Simulation summary

* rhombohedral ordered Mg0.375Cd0.625Se0.25Te0.75 (space group R3m, #160), neutral vacancy on the Cd sublattice (site 5 of 5), 48-atom cell, from the pure elements: PET-OMat-S (machine-learned potential) E_form 2.89 eV
* (001)-oriented monoclinic RuCoAl2 surface (space group P21, #4), 4.7 Å film: RPBE near-Fermi-level density of states (DOS, window half-width ≈ 0.2 eV) 1.137 states/eV per atom
* NaScZn4N4 (space group P2/m), (100) surface, 5.8 Å film: r2SCAN+D3(BJ) ionization potential (IP) 3.68 eV
* Al (space group Fm-3m), (111) surface, 16.2 Å film: PBEsol near-Fermi-level density of states (DOS, window half-width ≈ 0.2 eV) 0.421 states/eV per atom
* monoclinic ordered Si2.5Ge1.5C (space group Cm, #8): GFN1-xTB (tight binding) near-Fermi-level density of states (DOS, window half-width ≈ 0.4 eV) 0.067 states/eV per atom
* (110)-oriented orthorhombic TiGeSi surface (space group Fdd2, #43), 4.2 Å film: r2SCAN E_surf 1.32 J/m^2
* (100)-oriented tetragonal BaMnGe surface (space group P4/nmm, #129), 9.9 Å film: r2SCAN (remark: doubtful: this method may have relaxed the cell to another structure than the given one) net spin moment 0.74 Bohr magnetons per atom
* rhombohedral GdYSb2 (space group R-3m, #166): r2SCAN+D3(BJ) largest single-site spin moment (m_max) 7.064 μB
* rhombohedral ScIn3O6 (space group R3, #146), neutral vacancy on the In sublattice (site 1 of 3), 30-atom cell, from the pure elements: LDA (remark: doubtful: it includes the strain energy of another functional's geometry) E_form 9.19 eV
* trigonal In3Al3SbP2As3 (space group P31m, #157), Sn on the Al site, 1 in 9: PBEsol (remark: doubtful) substitutional energy 1.21 eV
* LiGaO2 (space group P41212), (001) surface, 4.8 Å film: LDA ionization potential (IP) 6.34 eV
* orthorhombic WSnSe4 (space group Imma, #74): PET-OMAD-S (machine-learned potential) shear modulus (VRH average) 18.24 GPa, Young's modulus (Voigt–Reuss–Hill average) 46.01 GPa, max. Γ phonon freq. (computed cell) 234.7 cm⁻¹, Poisson's ratio (Hill) 0.262, longitudinal wave velocity of the polycrystalline aggregate 2.876 km s⁻¹, polycrystalline shear wave velocity 1.635 km s⁻¹
* tetragonal TaMoCuAl5 (space group P4/mmm, #123), Ga on the Al site (next to 6 Al, 2 Cu, 2 Mo and 2 Ta), 1 in 20: PBEsol a-axis lattice constant 3.778 angstrom, unit-cell edge length c 8.349 angstrom, average distance from the dopant site to its 12 nearest neighbors 2.775 angstrom, lattice volume change on a per-atom basis -0.109 %
* zinc-blende InSb (space group F-43m), (110) surface, 13.8 Å film: r2SCAN ionization potential (IP) 4.74 eV [experiment: ionisation energy = 4.77 eV (single crystal, (110) face, 300 K, p-type, 5e14 cm-3, photoelectric emission)]
* (11-20)-oriented Nb2CSb MAX phase surface, 8.3 Å film: r2SCAN workfunction 4.17 eV
* (11-20)-oriented trigonal LaY surface (space group P3m1, #156), 5.5 Å film: PBE workfunction 2.80 eV
* molybdenum monocarbide, (10-10) thin film, about 8 Å thick, with P for the outermost C: PBEsol average nearest-neighbor distance 2.170 angstrom, thickness t measured between outermost atomic centres 7.617 angstrom, minimum distance d_min from a substitution site to any atom in the rest of the slab 2.478 angstrom
* AlB3As4 (space group P-43m): PET-OMat-S (machine-learned potential) incompressibility 104 GPa
* graphite (C) (space group P63/mmc): r2SCAN+rVV10 mean atomic volume 8.7 Å³/atom [experiment: volume = 8.82 Å³/atom (diffraction)]
* (110)-oriented orthorhombic MnFeCoNi surface (space group Pmm2, #25), 4.0 Å film: PBEsol (remark: doubtful) average nearest-neighbor distance 2.316 angstrom, slab thickness between the outermost nuclei 2.903 angstrom, minimum interatomic distance 2.247 angstrom
* (001)-oriented FeSi-type osmium monosilicide surface (space group P213, #198), 9.6 Å film: r2SCAN workfunction 4.93 eV
* B2 FeCo (space group Pm-3m, #221), Mn on the Fe site, 1 in 16: PBEsol substitutional energy 0.03 eV
* (100)-oriented orthorhombic Mn2InB2 surface (space group Cmmm, #65), 4.3 Å film: PBEsol (remark: doubtful) average nearest-neighbor distance 2.032 angstrom, slab thickness between the outermost nuclei 3.072 angstrom, minimum interatomic distance 1.696 angstrom
* MnFe2Pt (space group Pmm2), Pb substituting for Pt (8-fold site), 12.5% Pb: PBE near-Fermi-level density of states (DOS, window half-width ≈ 0.4 eV) 0.959 states/eV per atom, spin polarization near E_F -27.26 %, M_tot per cell 71.95 μB, largest single-site spin moment (m_max) 3.268 μB
* ZnGeCl6, isolated sheet: PBE ionization potential (IP) 7.75 eV
* (111)-oriented fluorite-type cobalt disilicide surface, 15.5 Å film: PBE workfunction 5.08 eV [experiment: CoSi2 (Fm-3m): work function = 4.62 eV (polycrystal)]
* hexagonal Na2Sr2CS (space group P-6, #174), neutral C self-interstitial, 36-atom cell: PBEsol (remark: doubtful) calculated largest gap near E_F 0.358 eV
* trigonal ordered Hf0.6Zr0.4S2 (space group P-3m1, #164): HSE06@PBE calculated largest gap near E_F 1.631 eV, calculated gap between the highest occupied and lowest unoccupied levels 1.631 eV
* (110)-oriented rock-salt tin selenide surface (space group Fm-3m, #225), 18.9 Å film: r2SCAN+rVV10 workfunction 4.24 eV [experiment: SnSe (Pnma): work function = 3.9 eV]
* (0001)-oriented rhombohedral indium oxide surface, 9.7 Å film: LDA electron affinity 5.64 eV [experiment: In2O3 (Ia-3): electron affinity = 4.45 eV]
* InGaSe2 (space group Pm), sheet, 2 layers: PBE+D3(BJ) energy of cleavage 0.31 J/m^2
* hafnium diselenide, P on the Se site in a sheet, 3.12% P: LDA near-Fermi-level density of states (DOS, window half-width ≈ 0.4 eV) 0.196 states/eV per atom